r2SCAN meta-GGA predicts that thortveitite (scandium disilicate) has a volume of 11.5 Å³/atom. Measurements on it find a volume of 11.47 Å³/atom (diffraction).

r2SCAN+rVV10 predicts that ZrV2O6F2 (No. 12) has a volume of 14.2 Å³/atom.

DFT (PBEsol) gives TiMoB4 (No. 71) a volume of 8.4 Å³/atom.

r2SCAN+rVV10 predicts that Cs2InCl4 (No. 65) has a volume of 35.8 Å³/atom.

r2SCAN+rVV10 predicts that Tl2MgBr2Cl2 (No. 139) has a volume of 28.6 Å³/atom.

r2SCAN meta-GGA predicts that AgIO3 (Pnma) has a volume of 15.4 Å³/atom. Experimentally, AgIO3 (Pca21) has a volume of 15.94 Å³/atom (diffraction).

r2SCAN+rVV10 predicts that water (No. 102) has a volume of 6.1 Å³/atom. Measurements on H2O (R-3) find a volume of 8.45 Å³/atom (diffraction).

vdW-DF3-opt2 gives Th2CSb (No. 166) a volume of 24.7 Å³/atom.